Calculated properties

## GdIr2Ga2 (I4/mmm), +2% uniaxial strain along [001]
PET-OMat-S (machine-learned potential) results
remark: without LO-TO splitting
top zone-centre optical mode: 255 cm-1

## chalcopyrite ZnGeAs2 (I-42d), -3% uniaxial strain along [100], other dimensions held
DFT (PBEsol) results
remark: without LO-TO splitting
top zone-centre optical mode: 278 cm-1
observed: unstrained ZnGeAs2 (I-42d): highest zone-centre phonon 276 cm⁻¹ (room-temperature micro-Raman)

## BaSrAgBi (No. 216), under 2 GPa pressure
GAM results
remark: without LO-TO splitting
top zone-centre optical mode: 104 cm-1

## PbCl2 (P21/m), +0.5% biaxial strain in the (100) plane
SevenNet-l3i5 (machine-learned potential) results
remark: without LO-TO splitting
top zone-centre optical mode: 180 cm-1

## Ag4Pd4Ge (I4/mmm)
r2SCAN meta-GGA results
remark: without LO-TO splitting
top zone-centre optical mode: 187 cm-1

## Mn3Ga (No. 225)
DFT (PBEsol) results
remark: without LO-TO splitting
top zone-centre optical mode: 270 cm-1

## Ag5H4F (No. 166)
DFT (PBEsol) results
remark: without LO-TO splitting
top zone-centre optical mode: 687 cm-1

## Co3Si (No. 194), ε_[0001] = +1.2%, uniaxial
DFT (PBEsol) results
remark: without LO-TO splitting
top zone-centre optical mode: 359 cm-1

## ordered BeCd0.5Zn1.5Te3 (No. 156)
r2SCAN meta-GGA results
remark: without LO-TO splitting
top zone-centre optical mode: 479 cm-1

## ScInGaAl (Pmmm)
DFT (PBEsol) results
remark: without LO-TO splitting
top zone-centre optical mode: 284 cm-1

## BaAuGa2Al (No. 119)
r2SCAN meta-GGA results
remark: without LO-TO splitting
top zone-centre optical mode: 241 cm-1

## Fr3CsPt2H4 (Amm2), +3% biaxial strain in the (100) plane, other dimensions held
HISS results
remark: without LO-TO splitting
top zone-centre optical mode: 1953 cm-1

## Hf2GeN (No. 194)
r2SCAN meta-GGA results
remark: without LO-TO splitting
top zone-centre optical mode: 526 cm-1

## GaAl3N3As (No. 8), under 2 GPa pressure
SevenNet-0 (machine-learned potential) results
remark: without LO-TO splitting
top zone-centre optical mode: 594 cm-1

## CdZn4Se4Te (R3m), at 0.5 GPa
DFT (PBEsol) results
remark: without LO-TO splitting
top zone-centre optical mode: 231 cm-1

## Si3CO8 (No. 5)
DFT (PBEsol) results
remark: without LO-TO splitting
top zone-centre optical mode: 1195 cm-1

## AuCu4Sn (No. 216)
PET-OMat-S (machine-learned potential) results
remark: without LO-TO splitting
top zone-centre optical mode: 300 cm-1

## SrLaAu2P2 (P-3m1)
PET-OMAD-S (machine-learned potential) results
remark: without LO-TO splitting
top zone-centre optical mode: 255 cm-1

## δ-Pd2Al3
DFT-LDA results
remark: without LO-TO splitting
top zone-centre optical mode: 344 cm-1

## Ca5MgS6 (C2/m)
r2SCAN meta-GGA results
remark: without LO-TO splitting
top zone-centre optical mode: 290 cm-1

## Sn2PbSi (P3m1), at 4.5 GPa
HSE06 hybrid DFT results
remark: without LO-TO splitting
top zone-centre optical mode: 454 cm-1

## delafossite AgInO2, ε_[11-20] = +2%, uniaxial
SOGGA results
remark: without LO-TO splitting
top zone-centre optical mode: 601 cm-1
observed: unstrained AgInO2 (3-layer polytype, R-3m): highest zone-centre phonon 614 cm⁻¹ (powder, Raman)

## ordered In0.2Al0.8Sb (No. 44), (001) in-plane biaxial strain of -1.5%
r2SCAN meta-GGA results
remark: without LO-TO splitting
top zone-centre optical mode: 330 cm-1

## ordered Y3Al0.5Ga0.5N (No. 225), applied [110]–[001] shear of +2.25%
r2SCAN meta-GGA results
remark: without LO-TO splitting
top zone-centre optical mode: 442 cm-1

## ordered CsK1.5Na0.5H2Br (No. 38)
DFT (PBEsol) results
remark: without LO-TO splitting
top zone-centre optical mode: 908 cm-1

## A15 Mo3Sn (Pm-3n)
r2SCAN meta-GGA results
remark: without LO-TO splitting
top zone-centre optical mode: 243 cm-1

## AuGaSe2 (P42/m), +2% biaxial strain in the (110) plane
DFT (PBEsol) results
remark: without LO-TO splitting
top zone-centre optical mode: 275 cm-1

## Cd5S4Se (R3m), at 6 GPa
DFT (PBEsol) results
remark: without LO-TO splitting
top zone-centre optical mode: 328 cm-1

## CaZnGa2Si (No. 44)
PET-OMat-S (machine-learned potential) results
remark: without LO-TO splitting
top zone-centre optical mode: 332 cm-1

## VRhSb (F-43m), at 7.5 GPa
HSE06 hybrid DFT results
remark: doubtful: the cells may be in different spin or electronic states, so their differences needn't come from the stated change; without LO-TO splitting
top zone-centre optical mode: 219 cm-1

## Cd3BeSeTe3 (No. 160)
DFT (PBEsol) results
remark: without LO-TO splitting
top zone-centre optical mode: 507 cm-1

## ordered Mo0.5W0.5Ge2 (No. 65), under 6 GPa pressure
PET-OMat-S (machine-learned potential) results
remark: without LO-TO splitting
top zone-centre optical mode: 263 cm-1